DFT results

r²SCAN+SOC run on tetragonal Hg2GeSnBi4 (I-4) finished: formation energy = 0.13 eV per atom
HSE run on Ta2GaC MAX phase (P63/mmc) finished: formation energy = -0.65 eV per atom
r²SCAN run on tetragonal zircon bismuth orthovanadate, biaxially strained by +1.6% in the (001) plane finished: calculated minimum direct band gap = 3.020 eV
optPBE-vdW run on Pb2SnS2Se (P3m1) finished: conduction-band effective mass = 0.15 m₀
MACE-MPA-0 (machine-learned potential) run on tetragonal Sr3Sc2O7 (I4/mmm), at the lattice parameters of Ba3Sc2O7 (remark: without LO-TO splitting) finished: highest-frequency Γ mode without LO–TO splitting = 522 1/cm
PET-MAD-S 1.6 (machine-learned potential) run on tetragonal SrGaSi (I41md) finished: lowest optical-branch frequency at the BZ center (negative for an imaginary mode) = 58.16 1/cm
GGA-PBEsol run on monoclinic Al5N2Sb2P (Cm) (remark: doubtful) finished: alloy formation enthalpy from the Imm2 parent compounds Al5N2P3 and Al5N2Sb3 = 26.40 meV/atom
HSE run on rhombohedral Sc2SnSb (R-3m) finished: single-crystal elastic constant C13 = 57.22 GPa, single-crystal elastic constant C33 = 107.8 GPa, single-crystal elastic constant C44 = 50.61 GPa, Poisson's ratio (Voigt–Reuss–Hill average) = 0.341, polycrystalline longitudinal sound velocity = 4.266 km/s, transverse wave speed cT in a polycrystalline solid = 2.097 km/s
GGA-PBEsol run on tetragonal HfAu (P4/mmm) finished: product of resistivity and electron mean free path in the ab plane = 5.602 10⁻¹⁶ Ω m², ρλ along the c-axis = 8.684 10⁻¹⁶ Ω m²
GGA-PBEsol run on cubic Pt7Au (Fm-3m) finished: bulk modulus B0 = 272 GPa
HSE run on Ni2AgZn (P4/mmm) finished: formation energy = 0.04 eV per atom
SOGGA run on Ge7C (Amm2) finished: formation energy = 0.32 eV per atom
HSE run on trigonal In3GaAl2N6 (P3m1), biaxially strained by -2.4% in the (0001) plane finished: V/N = 12.6 Å^3/atom
BEEF-vdW run on tetragonal Na2AgAsO4 (I-4) finished: formation energy = -1.37 eV per atom
DFT-LDA run on rhombohedral CuSCO3F3 (R-3) finished: hole eff. mass (directional harmonic avg.) = 4.318 m₀
r²SCAN run on monoclinic SnGeSe4 (C2) (remark: without LO-TO splitting) finished: highest-frequency Γ mode without LO–TO splitting = 282 1/cm
HSE12 run on Tl2WO4 (I-42m) finished: calculated minimum direct band gap = 4.881 eV, hole eff. mass (directional harmonic avg.) = 0.890 m₀
PBEsol+SOC run on tetragonal GaAl4P5 (I-4), biaxially strained by +1% in the (110) plane finished: calculated minimum direct band gap = 1.841 eV
HSE run on cubic MgLu3O (Pm-3m) finished: V/N = 21.0 Å^3/atom
r²SCAN run on monoclinic RbAsS2 (Cc), biaxially strained by +2% in the (010) plane finished: V/N = 33.2 Å^3/atom
r²SCAN+D3(BJ) run on tetragonal Rb2NbSeCl5 (I4mm), at 6 gigapascals finished: static dielectric constant = 7.2
MACE-MPA-0 (machine-learned potential) run on trigonal Sc3GaAl2N6 (P3m1) finished: formation energy = -1.35 eV per atom
PET-MAD-S 1.6+D3(BJ) (machine-learned potential) run on BeBr2 (Ibam) finished: V/N = 26.5 Å^3/atom; vs measured: volume 26.77 Å³/atom (diffraction)
PBEsol+DMFT run on cubic MgZrNi2 (Fm-3m) finished: calculated bandgap energy = 0.00 eV